{"formula": "Hf2MnZn", "sg": "P4/mmm", "xc": "DFT-r2SCAN", "N(EF) [per eV per atom]": 0.48}
{"formula": "CuNi7Fe4", "sg": "P-1, No. 2", "xc": "DFT-r2SCAN", "net spin moment [μB per atom]": 1.38}
{"formula": "Sn2RhNi", "sg": "P-3m1, No. 164", "xc": "DFT-r2SCAN", "ωp [eV]": 6.75, "Fermi-surface rms average of vF [×10⁵ m/s]": 8.58, "figure of merit ρ0λ [×10⁻¹⁶ Ω m²]": 9.40, "minimum plasma frequency [eV]": 4.72, "plasma frequency along the direction where it is highest [eV]": 7.57, "ρ0λ along the best axis [×10⁻¹⁶ Ω m²]": 7.55}
{"formula": "Ag2Zn7Al2", "sg": "C2/m", "xc": "DFT-r2SCAN", "CIE L*": 89, "a* value": 0.00, "CIELAB yellow-blue coordinate b*": -1, "CIELAB chroma C*": 2}
{"formula": "RhWV6", "sg": "Cmmm, No. 65", "xc": "DFT-r2SCAN", "optical reflectivity R at 450 nm [%]": 56, "optical reflectivity R at 550 nm [%]": 59, "optical reflectivity R at 633 nm [%]": 62, "optical reflectivity R at 650 nm [%]": 63}
{"formula": "Nb3SeI4Br3", "sg": "P3m1", "xc": "r2SCAN with spin–orbit coupling", "r²SCAN bandgap including SOC [eV]": 0.83}
{"formula": "RhCoAs", "sg": "P4/nmm, No. 129", "xc": "DFT-r2SCAN", "V/N [Å^3/atom]": 13.1, "experimental value": "RhCoAs (Pnma): volume 12.99 Å³/atom (diffraction)"}
{"formula": "GaVTi2C", "sg": "P4/mmm, No. 123", "xc": "DFT-r2SCAN", "per-atom electron population of the occupied Ti(3d) states": 2.9, "occupied Ti 3d band centre relative to EF [eV]": -2.33, "per-atom electron population of the occupied V(3d) states": 3.8, "occupied V 3d band centre relative to EF [eV]": -2.05, "per-atom electron population of the occupied Ga(4s) states": 1.2, "occupied Ga 4s band centre relative to EF [eV]": -7.16}